First-principles data

## ordered Ga₀.₅Al₀.₅N (space group #123), (100) biaxial strain, ε∥ = +2%, ε⊥ = 0
hybrid DFT (HSE06) results
calculated direct band gap: 3.221 eV

## As1 B4 P1 Sb2 (space group #121), biaxial ε∥ = -1.5%, (001) plane
hybrid DFT (HSE06) results
calculated direct band gap: 1.434 eV

## As1 Au1 Sr1 (space group #194)
TM results
mean atomic volume: 24 A^3/atom

## Br1 O4 Sb3 (space group #123)
DFT (PBEsol) results
remark: doubtful
average high-frequency dielectric constant: 7.831
long-wavelength index of refraction (isotropic average): 2.799

## caesium bromide (space group #194), constrained to the CsI lattice
hybrid DFT (HSE06) results
frequency of the lowest Γ-point optical mode (negative values denote imaginary frequencies): 15.60 cm⁻¹

## In4 N2 P1 Sb1 (space group #8)
DFT (PBEsol) results
polycrystalline transverse sound velocity: 1.992 km/s
Debye temperature from elastic constants: 238.4 K

## Al1 As1 S4 (space group #82)
AFQMC results
cohesive energy of the solid: 3.668 eV atom⁻¹

## MgZr3Pt2AgAl2 (space group Amm2)
PET-OMat-S (machine-learned potential) results
Voigt–Reuss–Hill shear modulus: 55.82 GPa
E_VRH: 145.5 GPa
νH: 0.304
polycrystalline longitudinal elastic wave velocity vl: 4.846 km/s
polycrystalline transverse sound velocity: 2.574 km/s
Debye temperature from elastic constants: 323.1 K

## KHBr2 (space group R-3m), -3.6% uniaxial strain along [1-100]
TASK results
calculated electronic band gap: 7.3 eV

## Cs4 Cu4 Se1 Te3 (space group #8)
TM results
calculated electronic band gap: 1.5 eV

## ordered YSn₀.₂₅Ge₀.₇₅ (space group #8)
MACE-MPA-0 (machine-learned potential) results
formation enthalpy: -0.8 eV atom⁻¹

## Hf1 O6 Pb2 Ti1 (space group #99)
mBEEF results
remark: doubtful: it relaxed to a cell whose proportions differ from the given one's by over 8%
formation enthalpy: -2.6 eV atom⁻¹

## As4 Mg5 Sr1 (space group #164)
PET-OMat-S+D3(BJ) (machine-learned potential) results
C44: 36.50 GPa
νH: 0.255
polycrystalline longitudinal elastic wave velocity vl: 5.091 km/s
polycrystalline transverse sound velocity: 2.918 km/s
Debye temperature from elastic constants: 342.4 K

## Co5 Nb1 (space group #216), at 6 gigapascals
DFT (r2SCAN) results
remark: without LO-TO splitting
ω_max(Γ): 398 cm⁻¹

## Au1 Hf1 In1 (space group #129)
PET-MAD-S 1.6 (machine-learned potential) results
mean atomic volume: 21 A^3/atom

## F4 K1 Tl3 (space group #6)
hybrid DFT (HSE06) results
calculated electronic band gap: 3.9 eV

## Ir1 La6 O12 (space group #148), [0001] axis strained uniaxially by +2.4%
MACE-MPA-0+D3(BJ) (machine-learned potential) results
remark: without LO-TO splitting
ω_max(Γ): 579 cm⁻¹

## Mo5 Ta1 (space group #65), at 5 gigapascals
HSEsol results
mean atomic volume: 15 A^3/atom

## zirconium(IV) selenide (space group #166), biaxial ε∥ = -1.5%, (0001) plane
BEEF-vdW results
calculated electronic band gap: 0.3 eV
experiment: unstrained ZrSe2 (P-3m1): band gap 1.12 eV (single crystal, optical absorption)

## digallium tritelluride (space group #109), biaxial ε∥ = -0.75%, (001) plane
DFT (PBEsol) results
frequency of the lowest Γ-point optical mode (negative values denote imaginary frequencies): 27.41 cm⁻¹

## magnesium hexafluorostannate (space group #225)
r2SCAN0 results
calculated direct band gap: 8.967 eV

## thallium cobalt trichloride (space group #194), biaxial ε∥ = -2.4%, (10-10) plane
PBEsol+SOC results
density of states within about 0.2 eV of the Fermi energy: 0.966 states/eV per atom
maximum local spin moment: 2.341 Bohr magnetons
max. abs. orbital moment on a single atom: 0.217 Bohr magnetons

## Al4 Pt1 Ru3 (space group #47)
DFT (PBEsol) results
remark: without LO-TO splitting
ω_max(Γ): 355 cm⁻¹

## Ga1 In1 Li2 Se4 (space group #82)
hybrid DFT (HSE06) results
mean atomic volume: 25 A^3/atom

## RbScO2 (space group P63/mmc), at 4.5 GPa
DFT (r2SCAN) results
mean atomic volume: 14 A^3/atom
experiment: RbScO2 (P63/mmc) at ambient pressure: volume 14.63 Å³/atom (diffraction)

## lead(II) telluride (space group #194), biaxial ε∥ = +2.4%, (11-20) plane
DFT (PBEsol) results
strain energy Es: 7.997 meV/atom
⟨σ∥⟩ (tension positive): 1.594 GPa

## As3 Cu1 Ti2 (space group #115), constrained to the CuHf₂As₃ lattice
r2SCAN+SOC results
density of states within about 0.2 eV of the Fermi energy: 0.538 states/eV per atom

## Au6Bi3Te2Se (space group Cm)
mBEEF results
density of states within about 0.4 eV of the Fermi energy: 0.409 states/eV per atom

## Au1 Ba6 Bi3 Cu2 (space group #71)
DFT (r2SCAN) results
frequency of the lowest Γ-point optical mode (negative values denote imaginary frequencies): 30.93 cm⁻¹

## Cr1 Ta1 W2 (space group #44)
DFT (PBEsol) results
remark: without LO-TO splitting
ω_max(Γ): 291 cm⁻¹

## Co1 Ni3 Ta2 (space group #166)
DFT (PBEsol) results
remark: doubtful: the cell and its end members may not have kept one structure
energy of mixing ΔE_mix (reference states: TaCo₂ and TaNi₂, both in space group Fd-3m): -5.154 meV/atom

## zinc blende strontia
DFT (LDA) results
formation enthalpy: -2.9 eV atom⁻¹
experiment: SrO (Fm-3m): formation enthalpy -592 kJ/mol, or -3.068 eV/atom (298 K, Kubaschewski thermochemical tables)